Ta2NbC3 (P4/nmm) by PET-OMat-S (machine-learned potential) => mean atomic volume 11.3 Å^3/atom
10H-SiC (P3m1), -0.5% uniaxial strain along [0001] by DFT (LDA) => mean atomic volume 10.2 Å^3/atom; vs experiment: unstrained SiC (P3m1): volume 10.34 Å³/atom (diffraction)
Rb3YBr6 (R-3) by DFT-r2SCAN => mean atomic volume 41.3 Å^3/atom
ordered Sn0.25Si0.75 (P3m1, no. 156), -3% strain applied along the [0001] axis by GFN1-xTB (tight binding) => mean atomic volume 23.8 Å^3/atom
Ga2SeTe2 (Imm2, no. 44), biaxially strained by +1% in the (001) plane by DFT-PBEsol => mean atomic volume 29.2 Å^3/atom
SiGeS3Se (P1) by rVV10 (remark: doubtful: it relaxed to a cell whose proportions differ from the given one's by over 8%) => mean atomic volume 26.2 Å^3/atom
bixbyite In2O3 (Ia-3), -1.2% biaxial strain in the (001) plane by DFT-PBEsol => mean atomic volume 13.0 Å^3/atom; vs experiment: unstrained In2O3 (Ia-3): volume 12.94 Å³/atom (diffraction)
MgZn2O3 (I-4m2, no. 119), biaxially strained by -2% in the (001) plane by DFT (LDA) => mean atomic volume 11.3 Å^3/atom
CsSnGaF6 (P1, no. 1) by AM05 => mean atomic volume 19.1 Å^3/atom
ordered CaS0.5Te0.5 (R-3m, no. 166) by PET-OMAD-S (machine-learned potential) => mean atomic volume 26.4 Å^3/atom
Sr2OBrI (C2/m, no. 12) by DFT-PBEsol => mean atomic volume 32.1 Å^3/atom
Pt2Mo-type MoNi2 by DFT-r2SCAN => mean atomic volume 12.0 Å^3/atom